First-principles data

cubic ZrTiMoLi (space group F-43m) | rev-vdW-DF2 (remark: doubtful: it includes the strain energy of another functional's geometry) | formation enthalpy: 0.08 eV per atom
rhombohedral Sn2GeSi (space group R3m), (0001) biaxial strain, ε = +3% | DFT-LDA | volume per atom: 28.6 Å3/atom
rhombohedral BaIrBr6 (space group R-3m) | r2SCAN+SOC | theoretical band gap Eg: 0.00 eV
hexagonal ZnTe (zinc telluride) (space group P6_3/mmc) | HSE | electronic density of states near the Fermi level (within about 0.4 eV): 0.269 states/eV per atom
rhombohedral Mg2AlGa3O8 (space group R-3m) | HSE | volume per atom: 10.1 Å3/atom
VPd (space group P4/mmm) | r²SCAN | ρph(300 K) in the ab plane: 20.36 μΩ-cm | phonon-limited resistivity along the c axis at 300 K: 14.43 μΩ-cm | e-ph coupling constant: 0.471 | electron MFP at 300 K: 4.817 nm
trigonal Pb2GeSi5 (space group P3m1) | HSE | theoretical band gap Eg: 0.00 eV
MgZrFe4 (space group F-43m) | MACE-MPA-0 (machine-learned potential) (remark: without LO-TO splitting) | maximum zone-center phonon frequency (no LO-TO splitting): 261 cm-1
half-Heusler TiIrSb (space group F-43m) | HSE | theoretical lowest direct band-gap energy E_dir: 2.565 eV [experiment: smallest direct gap = 2.4 eV (powder, diffuse reflectance)]
orthorhombic BaCaLa2O5 (space group Immm) | GGA-PBEsol | theoretical band gap Eg: 2.27 eV
GaAl4As5 (space group I-4m2) | r²SCAN | lowest zone-centre optic mode frequency (negative when imaginary): 70.11 cm-1 | κl,avg (300 K): 47.44 W/m·K | phonon thermal conductivity perpendicular to the c-axis at 300 K: 55.14 W/m·K | directionally averaged lattice thermal conductivity at 300 K without isotope scattering: 47.87 W/m·K
AgNa2YCl6 (space group R3) | r²SCAN | bulk modulus: 28 GPa